MgZrIrCo (P-43m) by r²SCAN => mean atomic volume 16 Å^3/atom
Hf3PtS8 (P-3m1) by rev-vdW-DF2 => mean atomic volume 21 Å^3/atom
CsCl-type PbTe, pressure: 4.5 GPa by r²SCAN+SOC => mean atomic volume 29 Å^3/atom [observed: PbTe (Fm-3m) at ambient pressure: volume 33.90 Å³/atom (diffraction)]
CoNi3GeSi3 (R3), (0001) in-plane biaxial strain of -1.5% by r²SCAN+rVV10 => mean atomic volume 11 Å^3/atom
W2CrMn3 (R-3m) by GGA-PBEsol => mean atomic volume 12 Å^3/atom
TiSi (Cmmm) by r²SCAN => mean atomic volume 14 Å^3/atom
Cs3RbK2Bi2 (P3m1) by GGA-PBEsol => mean atomic volume 50 Å^3/atom
cubic TiS2 (Fd-3m), (110) in-plane biaxial strain of +2% by GGA-PBEsol => mean atomic volume 19 Å^3/atom [observed: unstrained TiS2 (C2/m): volume 39.12 Å³/atom (diffraction)]